Computed values

## ordered Cd0.5Zn0.5S in P-4m2, ordered variant in P222
DFT-PBE results
average volume per atom: 23 Å³ per atom

## rutile TiO2 in P42/mnm, -3% (110) biaxial strain
vdW-DF2 results
E_strained − E_unstrained: 36.71 meV per atom
⟨σ_∥⟩ (tension positive): -18.54 GPa

## InCuCl4 in P2/m, at 8 GPa
PBE+D3(BJ) results
calculated VBM–CBM gap: 0.8 eV

## CoMnF4 in Cmm2, +0.8% strain applied along the [010] axis
MACE-MPA-0 (machine-learned potential) results
average volume per atom: 13 Å³ per atom

## ReSTe in R3m
revTPSS results
remark: doubtful: it includes the strain energy of another functional's geometry
heat of formation: 0.0 eV atom⁻¹

## theta-Ga2Cu, +0.5% strain applied along the [110] axis
CHGNet 0.3.0 (machine-learned potential) results
average volume per atom: 16 Å³ per atom
lab value: unstrained Ga2Cu (P4/mmm): volume 15.59 Å³/atom (diffraction)

## Na2Al2SiSb in P4mm, on the lattice of Na2Al2SiGe
DFT (LDA) results
remark: doubtful
N(E) within ~0.2 eV of E_F: 0.314 states/eV per atom

## Mn3Ge in Pm-3n, -2% uniaxial strain along [001]
SevenNet-l3i5 (machine-learned potential) results
average volume per atom: 12 Å³ per atom